Calculations on Ta2NbSi6 (space group #21) (ε_biax = -0.8% in the (100) plane) with PBE yield a volume per atom of 14.5 A^3/atom.

Calculations on GdScO3 (space group #62) (ε_biax = -1% in the (001) plane) with PBE yield a volume per atom of 12.6 A^3/atom. When unstrained GdScO3 (Pnma) is measured, the volume is 12.47 Å³/atom (diffraction).

Calculations on Ca2AlVO6 (space group Fm-3m) (at 6 GPa) with r2SCAN yield a volume per atom of 10.1 A^3/atom.

Calculations on chalcopyrite CuAlS2 with PBE+D3(BJ) yield a volume per atom of 18.1 A^3/atom. When it is measured, the volume is 18.57 Å³/atom (diffraction).

With r2SCAN+rVV10, we obtain for PtS2 (space group P-3m1) (remark: doubtful: it relaxed to a cell whose proportions differ from the given one's by over 8%) a volume per atom of 18.7 A^3/atom. Experiment gives it a volume of 18.26 Å³/atom (diffraction).

Calculations on TiTaRe2 (space group Pmmm) with PET-OMAD-S (machine-learned potential) yield a volume per atom of 15.3 A^3/atom.

Calculations on TiPtSe2Te2 (space group #164) (P = 1 GPa) with rev-vdW-DF2 yield a volume per atom of 23.5 A^3/atom.

With PBEsol, we obtain for TiTa (space group Cmmm) a volume per atom of 17.0 A^3/atom.

With PBEsol, we obtain for CuBiO2 (space group #99) a volume per atom of 14.0 A^3/atom.

Calculations on Zr3TiO8 (space group I-42m) with PBEsol yield a volume per atom of 10.9 A^3/atom.

With PBEsol, we obtain for CuAu-ordered Ga0.5Al0.5N ([001] axis strained uniaxially by -3%) a volume per atom of 10.8 A^3/atom.

With PBE, we obtain for ordered Zr0.5Hf0.5O2 (space group #119) a volume per atom of 14.4 A^3/atom.

Calculations on HoCr2SiC (space group #63) with PBE yield a volume per atom of 13.9 A^3/atom.

Calculations on LaTaTe (space group #129) (P = 4 GPa) with MACE-MPA-0 (machine-learned potential) yield a volume per atom of 27.9 A^3/atom.

With LAK, we obtain for ordered Si0.5Ge0.5 (space group #164) (ε_biax = +1.5% in the (0001) plane) a volume per atom of 22.7 A^3/atom.

Calculations on MgZnO2 (space group R-3m) (+2% uniaxial strain along [0001]) with rigid-ion Morse (force field) yield a volume per atom of 9.4 A^3/atom.

With r2SCAN, we obtain for PbGeC2 (space group P-4m2) a volume per atom of 14.9 A^3/atom.

Calculations on HS (space group #92) with rev-vdW-DF2 yield a volume per atom of 15.5 A^3/atom.

Calculations on PdTe2 (space group #205) (P = 3 GPa) with PBE yield a volume per atom of 24.6 A^3/atom. As measured, PdTe2 (P-3m1) at ambient pressure has a volume of 23.90 Å³/atom (113 K, diffraction).

Calculations on Hf5SiN8 (space group #166) with PBEsol yield a volume per atom of 12.2 A^3/atom.

With r2SCAN, we obtain for ordered Ta1.5Nb0.5O5 (space group #25) ([001] axis strained uniaxially by +3%) a volume per atom of 12.6 A^3/atom.

Calculations on Sn4GeSi3 (space group R3m) (+0.5% biaxial strain in the (0001) plane) with PBEsol yield a volume per atom of 27.4 A^3/atom.

Calculations on BTiN2Cl (space group #119) with vdW-DF-cx yield a volume per atom of 12.0 A^3/atom.

With PET-MAD-S 1.6+D3(BJ) (machine-learned potential), we obtain for HfSeS (space group #164) (ε_biax = +1.5% in the (0001) plane) a volume per atom of 24.2 A^3/atom.